Calculated properties

aluminum gallium nitride (AlGa2N3) [Imm2, #44], (001)-plane biaxial strain: +1.5% by GGA-PBEsol → average volume per atom 11.2 Å³/atom
Ba2ZrSnO6 [P4/mmm], at 5 GPa by rigid-ion Morse (force field) → average volume per atom 14.0 Å³/atom
V2S5 [Cmmm] by GGA-PBE → average volume per atom 22.0 Å³/atom
hafnium titanium nitride (HfTiN) [Cmmm, #65] by GGA-PBEsol → average volume per atom 13.5 Å³/atom
beta-GeBr4, (001)-plane biaxial strain: +4.5% by CHGNet 0.3.0+D3(BJ) (machine-learned potential) → average volume per atom 34.7 Å³/atom; vs observed: unstrained GeBr4 (P21/c): volume 34.68 Å³/atom (93 K, diffraction)
sodium cobalt chloride (NaCoCl3) [Cmcm, #63], (001)-plane biaxial strain: +0.8% by GGA-PBE (remark: doubtful: the cell isn't fully relaxed) → average volume per atom 20.3 Å³/atom
Sr-Ag-Zr-Sn compound SrAg2ZrSn2 [R3m, #160] by MACE-MPA-0 (machine-learned potential) → average volume per atom 26.0 Å³/atom
CoAl [Cm] by GGA-PBEsol → average volume per atom 11.8 Å³/atom
zinc cadmium selenide (Zn2CdSe3) [Cmc21, #36] by Stillinger-Weber (force field) → average volume per atom 24.3 Å³/atom
W-Mo compound WMo [R-3m, #166], at 3 gigapascals by GGA-PBE → average volume per atom 16.1 Å³/atom
lanthanum niobium oxide (LaNbO4) [P-4m2, #115] by GGA-PBE → average volume per atom 12.9 Å³/atom; vs observed: LaNbO4 (C2/c): volume 13.95 Å³/atom (diffraction)
cadmium mercury selenide (CdHgSe2) [P-4m2, #115] by GGA-PBEsol → average volume per atom 28.6 Å³/atom
platinum palladium germanide (Pt3PdGe4) [Pm, #6], uniaxial strain ∥ [010]: +1% by r²SCAN → average volume per atom 16.4 Å³/atom
silver copper selenide (AgCuSe) [P4/nmm, #129], uniaxial strain ∥ [110]: +1% by PET-OMAD-S (machine-learned potential) → average volume per atom 16.8 Å³/atom; vs observed: unstrained AgCuSe (Pmmn): volume 17.57 Å³/atom (diffraction)
Nb3MoS2Se6 [P3m1] by GFN1-xTB (tight binding) (remark: doubtful: it relaxed to a cell whose proportions differ from the given one's by over 8%) → average volume per atom 17.7 Å³/atom
Pd4GeSn [P-6m2, #187], at 7.5 gigapascals by GGA-PBEsol → average volume per atom 15.0 Å³/atom